First-principles data

formula & space group & system & method & remark & result & experiment \\
\hline
triclinic Sr$_6$FeCoC$_8$ & P$\bar{1}$, No. 2 & on the lattice of Ba6FeCoC8 & BEEF-vdW & - & magnetic moment per atom 0.04 μB/atom & - \\
Sn2Cu5S7 & C2 & +2.4% biaxial strain in the (100) plane & DFT-LDA & - & density of states N(E) averaged over approximately E$_F$ ± 0.4 eV 0.388 states/eV per atom & - \\
CoPtPd2Si5 & P3m1 & -3% uniaxial strain along [0001] & HSE06 hybrid DFT & - & volume 15.0 Å^3/atom & - \\
naphthalene (C$_{10}$H$_8$) & - & - & rVV10 & doubtful & harmonic average of the effective mass of holes over crystal directions 2.530 m_e & - \\
tetragonal InN & P4$_2$/mnm, No. 136 & - & GGA-PBEsol & - & calculated energy band gap 0.00 eV & InN (wurtzite, P63mc): band gap 0.7 eV (298 K, approximate) \\
triclinic ordered Ag$_2$ZnSn$_{0.5}$Si$_{0.5}$O$_4$ & P1, No. 1 & -0.8% biaxial strain in the (100) plane & HSE06 hybrid DFT & - & maximum first-shell bond length around tin 1.954 Å; out-of-plane strain normal to (100) 0.979 % & - \\
AgHgCdSiS4 & I-4 & - & BLYP & - & enthalpy of formation -0.40 eV atom⁻¹ & - \\
trigonal RbLiIrF$_6$ & P312, No. 149 & - & r2SCAN meta-GGA & doubtful: the run may have ended in a false, metastable or unconverged electronic or spin state & enthalpy of formation -2.37 eV atom⁻¹ & - \\
MnP-type PdGe & - & -2.4% biaxial strain in the (001) plane & r2SCAN meta-GGA & - & a 5.614 Å; unit-cell parameter b 3.497 Å; unit-cell parameter c 6.438 Å; ρ$_{calc}$ 9.409 g/cm^3; ⟨d$_{NN}$⟩ 2.479 Å; shortest Pd–X distance (X in the first shell) 2.479 Å & PdGe (Pnma): a = 5.782, b = 3.481, c = 6.259 Å (diffraction, on the paper's own axes) \\
stibnite-type Bi$_2$S$_3$ & - & +3% biaxial strain in the (100) plane & r2SCAN+D3(BJ) & - & harmonic average of the effective mass of holes over crystal directions 2.069 m_e; energy relative to the unstrained structure 11.41 meV per atom; ⟨σ$_∥$⟩ (tension positive) 2.341 GPa & - \\
orthorhombic ScZr$_2$Au$_3$Al$_3$ & Amm2, No. 38 & - & PET-MAD-S 1.6 (machine-learned potential) & - & modulus of rigidity (Hill average) 51.96 GPa; E$_{VRH}$ 136.9 GPa; polycrystalline Poisson's ratio ν (Hill average) 0.317; isotropic aggregate V$_P$ 4.643 km s⁻¹; v$_t$ (polycrystal) 2.403 km s⁻¹; Θ$_D$ (elastic) 303.1 K & - \\
Zr2InN & P63/mmc & +0.8% biaxial strain in the (0001) plane & GGA-PBEsol & - & density of states N(E) averaged over approximately E$_F$ ± 0.2 eV 0.419 states/eV per atom; energy relative to the unstrained structure 1.453 meV per atom; ⟨σ$_∥$⟩ (tension positive) 1.836 GPa & - \\
Ga2CrTeO8 & Cmmm & biaxially strained by -1.2% in the (001) plane & HSE06 hybrid DFT & - & magnetic moment per atom 0.17 μB/atom & - \\
Ca2Ta2O7 & Fd-3m & +2% biaxial strain in the (001) plane, other dimensions held & r2SCAN meta-GGA & - & CBM effective mass 0.73 m_e & - \\
hexagonal Ta$_2$GaGe & P6$_3$/mmc, No. 194 & - & SOGGA & - & volume 17.5 Å^3/atom & - \\
L10 VRh & - & at 3 GPa & SCAN & - & density of states N(E) averaged over approximately E$_F$ ± 0.2 eV 1.006 states/eV per atom; average electron speed at the Fermi level 4.602 10⁵ m/s & - \\
CrWN2 & Cm & - & PBEsol+DMFT & - & maximum PM-phase persistent d-shell moment 2.322 μB; maximum instantaneous local moment of a d shell 2.774 μB & - \\
monoclinic C$_6$H$_8$N$_2$O$_2$ & P2$_1$/c, No. 14 & at 2 GPa & r2SCAN+D3(BJ) & - & maximum first-shell bond length around nitrogen 1.367 Å; relative volume change -9.455 % & - \\
trigonal BaSi$_2$ & - & - & r2SCAN+D3(BJ) & - & density of states N(E) averaged over approximately E$_F$ ± 0.2 eV 0.285 states/eV per atom; average electron speed at the Fermi level 5.825 10⁵ m/s & - \\
tetragonal BaCu$_2$O$_2$ & I4$_1$/amd, No. 141 & +3% biaxial strain in the (110) plane, other dimensions held & GGA-PBEsol & - & calculated energy band gap 1.44 eV & - \\
C2H3P & Cmc21 & at 1.5 GPa & vdW-DF-C09 & - & volume 10.9 Å^3/atom & - \\
orthorhombic CeAuOS & Cmme, No. 67 & +3.6% shear strain between [010] and [001] & r2SCAN meta-GGA & - & density of states N(E) averaged over approximately E$_F$ ± 0.2 eV 1.816 states/eV per atom; degree of spin polarisation around E$_F$ 86.42 %; max. atomic spin moment m$_s$ 0.725 μB & - \\
orthorhombic V$_2$MoSn & Ama2, No. 40 & - & GGA-PBEsol & - & volume 15.2 Å^3/atom & - \\
Zr4Pt2NiPd & Pm & +1.6% biaxial strain in the (001) plane & HSE06 hybrid DFT & - & density of states N(E) averaged over approximately E$_F$ ± 0.2 eV 0.476 states/eV per atom; energy relative to the unstrained structure 4.402 meV per atom; ⟨σ$_∥$⟩ (tension positive) 2.501 GPa & - \\